First-principles data

When Ba$_{2}$N$_{2}$F (C2/c, No. 15) is calculated with PET-MAD-S 1.6 (machine-learned potential), the volume is 21 Å3/atom. We ran HISS on WPd$_{3}$ (I4/mmm, No. 139) (under uniaxial strain of -1% in the [110] direction) and found that its volume is 14 Å3/atom. Experiment gives Mg2GeO4 (Fd-3m) a volume of 10.01 Å³/atom (diffraction). When Mg$_{2}$GeO$_{4}$ (I$\bar{4}$2d, No. 122) is calculated with r²SCAN, the volume is 12 Å3/atom. We ran sX-LDA on HfSeTe (P3m1, No. 156) (at 1.5 GPa) and found that its volume is 25 Å3/atom. Experimentally, SrTiO3 (I4/mcm) has a volume of 11.84 Å³/atom (diffraction). We ran r²SCAN on antiferrodistortive SrTiO$_{3}$ and found that its volume is 12 Å3/atom. We ran rev-vdW-DF2 on TaSi (P2$_{1}$3, No. 198) and found that its volume is 16 Å3/atom. We ran PBEsol on CeOBr (P4/nmm) and found that its volume is 20 Å3/atom. We ran SevenNet-l3i5 (machine-learned potential) on Zn$_{6}$TiO$_{8}$ (Fm$\bar{3}$m, No. 225) and found that its volume is 11 Å3/atom. When Zr$_{4}$FeCo (I422, No. 97) is calculated with PBEsol, the volume is 18 Å3/atom. We ran PBEsol on AlP (P4$_{2}$/mnm, No. 136) and found that its volume is 21 Å3/atom. In experiments on CdSO4 (Pmn21), the volume is 12.12 Å³/atom (diffraction). When cadmium(II) sulfate (Cmcm) is calculated with LDA, the volume is 13 Å3/atom. When Pt3Cu (I4/mmm) is calculated with MACE-MPA-0 (machine-learned potential), the volume is 15 Å3/atom. We ran PET-OMAD-S (machine-learned potential) on BaCaAgAu$_{2}$ (I$\bar{4}$m2, No. 119) and found that its volume is 26 Å3/atom. We ran revTPSS on Mo$_{2}$P$_{3}$ (P$\bar{6}$m2, No. 187) (biaxially strained by +0.75% in the (0001) plane) and found that its volume is 15 Å3/atom. In the lab, ZnTe (P63mc) shows a volume of 27.59 Å³/atom (diffraction). When wurtzite ZnTe (P63mc) is calculated with WC, the volume is 28 Å3/atom. We ran PBEsol on Sr$_{3}$NF$_{3}$ (Pm$\bar{3}$m, No. 221) and found that its volume is 19 Å3/atom. We ran WC on TaMn$_{4}$Os (F$\bar{4}$3m, No. 216) and found that its volume is 12 Å3/atom. When Sc$_{2}$PtPd (Fm$\bar{3}$m, No. 225) is calculated with PET-MAD-S 1.6 (machine-learned potential), the volume is 18 Å3/atom. We ran PET-MAD-S 1.6 (machine-learned potential) on Cu$_{2}$In$_{4}$BiSbTe$_{4}$ (C222, No. 21) and found that its volume is 32 Å3/atom. We ran r²SCAN+SOC on Mo$_{2}$Ru$_{3}$Cu$_{2}$Rh (Amm2, No. 38) and found that its volume is 14 Å3/atom. Measurements on unstrained NiSi2 (Fm-3m) find a volume of 13.17 Å³/atom (diffraction). When fluorite-type NiSi$_{2}$ (biaxially strained by +2.4% in the (111) plane) is calculated with PBEsol, the volume is 13 Å3/atom. When ordered SrS$_{0.5}$Se$_{0.5}$ (R3m, No. 160) is calculated with HSE06, the volume is 29 Å3/atom. When ordered Ga$_{1.5}$Al$_{0.5}$P$_{0.5}$As$_{0.5}$Bi (Pmm2, No. 25) is calculated with BEEF-vdW, the volume is 28 Å3/atom. We ran rVV10 on Au2SnTe3 (Cmc21) (remark: doubtful: the cells may differ in a second way, such as a distortion that only some of them made, so their differences needn't come from the stated change) and found that its volume is 34 Å3/atom.